Calculated properties

DD-r2SCANH with spin-orbit coupling run on YbBr2 (space group Pnma) finished: bandgap difference (lowest direct − fundamental, DD-r2SCANH) = 0.00 eV
PBE run on CsLi4Cl5 (space group P2/m) finished: D_calc = 2.58 g/cm³, E_hull (compound itself excluded from the hull) = 89 meV/atom, atomization energy per atom = 3.25 eV/atom
r2SCAN+D4 run on Li2PtS2 (space group Immm) finished: D_calc = 5.04 g/cm³, E_hull (compound itself excluded from the hull) = 134 meV/atom
r2SCAN+U run on CoVO3F (space group Pc) finished: average volume per atom = 10.7 A^3/atom
r2SCAN+U, with Eu²⁺ and U = 5 eV run on EuSO4·H2O (space group P1) finished: lowest empty 4f level in r2SCAN+U = 13.3 eV, r2SCAN+U energy of the highest occupied 4f state = 2.5 eV
r2SCAN+U run on Cu2Ni2PdF10 (space group P21/c) finished: max. AM spin splitting = 0.21 eV, avg. altermagnetic splitting ΔE_avg = 0.039 eV, E(lowest non-altermagnetic order) − E(lowest altermagnetic order) = 4.1 meV per magnetic atom
HSE06 run on Na2PoI6 (space group P-31m) finished: computed energy band gap = 2.35 eV
r2SCAN+U run on PbVO3 (space group Pnma) finished: ΔHf = -2.01 eV/atom
r2SCAN run on SrCa2UN4 (space group Fmm2) finished: magnetization M = 0.00 μB per atom
r2SCAN+U run on Cs5K2Fe2F11 (space group I4mm) finished: D_calc = 4.30 g/cm³, E_hull (compound itself excluded from the hull) = 29 meV/atom
r2SCAN+rVV10 run on Na3Mn8As3Te5 (space group Pmm2) finished: maximum atomic magnetic moment μ_max = 4.02 μB, spontaneous magnetization = 0.00 T, ferromagnetic stabilization energy relative to the lowest competing magnetic order = -410 meV per magnetic atom
r2SCAN+rVV10 run on Cr2SeSI2 (space group Imm2) finished: maximum atomic magnetic moment μ_max = 2.88 μB, spontaneous magnetization = 0.44 T, ferromagnetic stabilization energy relative to the lowest competing magnetic order = 4 meV per magnetic atom
PBE run on NaCa3NbN4 (space group P-1), spin polarization neglected finished: D_calc = 3.31 g/cm³, atomization energy per atom = 4.85 eV/atom
r2SCAN+U run on FeAlO3 (space group R-3) finished: computed Eg^dir = 2.51 eV
r2SCAN run on Li5TlS4 (space group R-3m) finished: average volume per atom = 18.8 A^3/atom
HSEsol run on Mg3TeSe2 (space group R3m) finished: ΔHf = -1.26 eV/atom
HSE06 run on ThGeN3 (space group P21/c) finished: computed energy band gap = 1.62 eV
HSE06 run on 4H-PbI2 (space group P63mc) finished: computed Eg^dir = 2.94 eV [lab value: PbI2 (P63mc): band gap 2.54 eV (nanostructure, 6 nm, 4 K, band-edge exciton photoluminescence peak wavelength)]
HSE06 run on calcite CaCO3 finished: computed Eg^dir = 7.31 eV
r2SCAN run on Tl2Hg6Te7 (space group P42nm) finished: D_calc = 7.58 g/cm³, E_hull (compound itself excluded from the hull) = 34 meV/atom, atomization energy per atom = 1.72 eV/atom
r2SCAN+D4 run on AsOF3 (space group Imm2) finished: magnetization M = 0.00 μB per atom
r2SCAN run on SrRh2Ge2 (space group I4/mmm) finished: ΔHf = -0.85 eV/atom
r2SCAN run on Li3V2O5 (space group C2/m) finished: ΔHf = -2.52 eV/atom
r2SCAN run on KCu2P4 (space group I4/mmm) finished: ΔHf = -0.33 eV/atom
r2SCAN+U run on La2NiRhO6 (space group P21/c) finished: ΔHf = -2.51 eV/atom
HSE06 run on BaNd2PtO5 (space group P4/mbm) finished: average volume per atom = 15.1 A^3/atom [lab value: BaNd2PtO5 (P-4b2): volume 15.00 Å³/atom (diffraction)]
r2SCAN+U run on NaGdTiGeO6 (space group P-1) finished: maximum atomic magnetic moment μ_max = 6.87 μB, spontaneous magnetization = 0.00 T, ferromagnetic stabilization energy relative to the lowest competing magnetic order = -1 meV per magnetic atom
r2SCAN+U run on ScMoO2(OH)2 (space group Fdd2) finished: D_calc = 4.54 g/cm³, E_hull (compound itself excluded from the hull) = 2 meV/atom
r2SCAN run on Cu4GeO8 (space group F-43m) finished: maximum atomic magnetic moment μ_max = 0.94 μB, spontaneous magnetization = 0.00 T, ferromagnetic stabilization energy relative to the lowest competing magnetic order = -17 meV per magnetic atom
PBE run on CeCoSi (space group P4/nmm) finished: maximum atomic magnetic moment μ_max = 0.64 μB, spontaneous magnetization = 0.26 T, magnitude of the spin polarisation P at the Fermi energy = 88 %, ferromagnetic stabilization energy relative to the lowest competing magnetic order = 1 meV per magnetic atom
r2SCAN run on Li2Mg7 (space group P-31m) finished: ΔHf = -0.03 eV/atom
r2SCAN+U+rVV10 run on WSF4 (space group Pca21) finished: computed Eg^dir = 3.39 eV